* CaAg2SnS4 (No. 121), N_S center, substitution level 1/16: r2SCAN calculated largest eigenvalue gap in the neighborhood of the Fermi level 0.809 eV, calculated HOMO-LUMO gap 0.146 eV
* Ag4CdGe2S7 (Cc), P substituting for S (site 2 of 7), 1 in 14: HISS calculated largest eigenvalue gap in the neighborhood of the Fermi level 1.332 eV, calculated HOMO-LUMO gap 1.332 eV, total spin moment per cell 1 μ_B, largest atomic spin magnetic moment 0.362 μ_B
* ordered GeS0.375Se0.5Te0.125 (No. 6): rVV10 calculated largest eigenvalue gap in the neighborhood of the Fermi level 0.850 eV, calculated HOMO-LUMO gap 0.850 eV
* TeO2 (No. 19), Ni_Te center, 12.5% Ni substitution: GW (G0W0 from HSE06) calculated largest eigenvalue gap in the neighborhood of the Fermi level 3.933 eV, calculated HOMO-LUMO gap 3.933 eV [experimental value: undoped TeO2 (α, P41212): optical gap 3.75 eV]
* Na2NiPbO4 (P2/m): HSEsol (remark: doubtful) calculated largest eigenvalue gap in the neighborhood of the Fermi level 2.003 eV
* Fr2AgInCl6 (No. 225): r2SCAN0 calculated largest eigenvalue gap in the neighborhood of the Fermi level 3.702 eV, calculated HOMO-LUMO gap 3.702 eV
* Ba2In2O5 (No. 25), V_In^0 center (6-fold site), 36 atoms per supercell: HSE06 calculated largest eigenvalue gap in the neighborhood of the Fermi level 0.942 eV, calculated HOMO-LUMO gap 0.721 eV, total spin moment per cell 3 μ_B, largest atomic spin magnetic moment 0.730 μ_B [experimental value: Ba2In2O5 (Ima2): optical gap 2.94 eV (at an unstated temperature, by diffuse reflectance spectroscopy, on a polycrystal)]
* CaSe2O5 (No. 15): HSE06 calculated largest eigenvalue gap in the neighborhood of the Fermi level 5.064 eV, calculated HOMO-LUMO gap 5.064 eV